Simulation summary

Task: estimate the r²SCAN result for BaIrO4Rb2 (P-4m2, no. 115).
Answer: volume 18.9 Å³/atom

Task: estimate the PET-MAD-S 1.6 (machine-learned potential) result for Ag4SSe3Te4Y4 (Pm, no. 6).
Answer: volume 26.9 Å³/atom

Task: estimate the PET-OMat-S (machine-learned potential) result for CaMoO4 (P4/nbm, no. 125).
Answer: volume 13.4 Å³/atom
Measurements on CaMoO4 (I41/a) find a volume of 12.99 Å³/atom (298 K, diffraction).

Q: What does PET-OMat-S (machine-learned potential) give for Cu6GeMg (Cmmm, no. 65) (P4/mmm site ordering)?
A: The volume is 13.0 Å³/atom.

Task: estimate the MACE-MPA-0 (machine-learned potential) result for Sc4SnTe3 (Pm-3m, no. 221).
Answer: volume 25.5 Å³/atom

Task: estimate the GGA-PBEsol result for Au2GaMg (Fm-3m, no. 225).
Answer: volume 16.8 Å³/atom
Measurements on Au2GaMg (P63/mmc) find a volume of 17.91 Å³/atom (297 K, diffraction).

Q: What does GGA-PBEsol give for GeSi5 (P3m1, no. 156) (-1.2% strain applied along the [11-20] axis)?
A: The volume is 20.3 Å³/atom.

Q: What does SCAN+rVV10 give for Pt6ScZn (P4/mmm, no. 123)?
A: The volume is 14.7 Å³/atom.